Computed values

Formula  Space group  Case  Method  Remark  Result  measured
rhombohedral Ga₇P₄As₃  No. 160  -  PET-OMat-S (machine-learned potential)  -  atomic volume 22.1 Å^3/atom  -
ZnPb3Te4  R3m  -  DFT (PBEsol)  -  average electron effective mass 0.54 m_0  -
Sn2PtSSe5  P3m1  at 4 GPa  r²SCAN+rVV10  -  atomic volume 21.9 Å^3/atom  -
AgIn3As2Te2  P-4m2  -  r2SCAN meta-GGA  -  bulk modulus K 49 GPa  -
rhombohedral HgBe₄S₂Te₃  No. 160  -  r2SCAN meta-GGA  -  calculated E_g 0.24 eV  -
monoclinic PbGe₃Se₂Te₂  No. 8  -  r2SCAN meta-GGA  -  lowest optical phonon frequency at Γ (imaginary shown as negative) 47.26 1/cm  -
trigonal Ti₆O  No. 162  under biaxial strain of +1% in the (112̄0) plane  DFT (PBEsol)  -  atomic volume 15.0 Å^3/atom  unstrained Ti6O (P-31m): volume = 15.43 Å³/atom (diffraction)
rhombohedral YCrF₆  No. 148  in the unit cell of BiCrF₆  r2SCAN meta-GGA  -  largest local magnetic moment (spin contribution) 2.553 μ_B  -
CsKHfF6  P312  -  PET-MAD-S 1.6 (machine-learned potential)  -  lowest optical phonon frequency at Γ (imaginary shown as negative) 23.38 1/cm  -
KPO3  R3m  -  DFT-LDA  -  average electron effective mass 0.62 m_0  -
tetragonal ScRhAg₂  No. 139  -  r²SCAN-L  -  electronic density of states near the Fermi level (within about 0.2 eV) 0.381 states/eV per atom; mean carrier speed at the Fermi energy 5.175 10⁵ m/s  -
PbGe3  C2/m  -  DFT (PBEsol)  -  atomic volume 27.0 Å^3/atom  -
orthorhombic TaNbW₂  No. 44  -  r2SCAN meta-GGA  -  electronic density of states near the Fermi level (within about 0.2 eV) 0.658 states/eV per atom; mean carrier speed at the Fermi energy 5.896 10⁵ m/s; direction-averaged Drude plasma frequency 6.824 eV; direction-averaged ρλ 7.869 10⁻¹⁶ Ω m²  -
tetragonal BeAg₂SnSe₄  No. 121  -  PET-OMat-S (machine-learned potential)  -  elastic tensor component C44 23.43 GPa; Poisson's ratio (Hill) 0.347; longitudinal wave speed c_L in a polycrystal 3.666 km/s; transverse wave speed c_T in a polycrystalline solid 1.776 km/s; Θ_D (elastic) 202.8 K  -
tetragonal BaMgSbF  No. 129  -  WC  -  calculated E_g 1.16 eV  -
tetragonal BaCdIn₃  No. 119  uniaxial [100] strain of +2%  DFT-LDA  -  electronic density of states near the Fermi level (within about 0.2 eV) 0.378 states/eV per atom  -
tetragonal BaLaCa₂Pt  No. 123  in the unit cell of BaSrCa₂Pt  HSE06 hybrid DFT  -  calculated E_g 0.00 eV  -
rhombohedral Li₂NaInCl₆  No. 146  -  DFT (PBEsol)  -  lowest optical phonon frequency at Γ (imaginary shown as negative) 88.50 1/cm; mean clamped-ion dielectric constant 3.132; zero-frequency electronic refractive index (directional average) 1.770; extraordinary minus ordinary refractive index -0.006  -
trigonal InAl₂NAs₂  No. 156  under biaxial strain of -0.5% in the (0001) plane  DFT (PBEsol)  -  E_strained − E_unstrained 0.573 meV atom⁻¹; direction-averaged in-plane stress σ_ip (positive for tension) -0.869 GPa  -
tetragonal Li₂CdPbO₄  No. 121  -  DFT (PBEsol)  -  ΔE_f -1.37 eV per atom  -
tetragonal AlB₂N₃  No. 115  under biaxial strain of +1.5% in the (001) plane  DFT (PBEsol)  -  E_strained − E_unstrained 5.990 meV atom⁻¹; direction-averaged in-plane stress σ_ip (positive for tension) 8.901 GPa  -
FrCs3Pt2H4  Amm2  -  HSE06 hybrid DFT  -  calculated E_g 2.21 eV  -
tetragonal CaCu₂Sn  No. 123  in the unit cell of CaPd₂Sn  r2SCAN meta-GGA  -  in-plane ρ_0 × λ (⊥ c) 11.61 10⁻¹⁶ Ω m²; ρλ figure of merit for c-axis transport 6.258 10⁻¹⁶ Ω m²  -
tetragonal Sr₂IrCoSi₂  No. 115  -  DFT (PBEsol)  without LO-TO splitting  highest optical phonon frequency at Γ 416 1/cm  -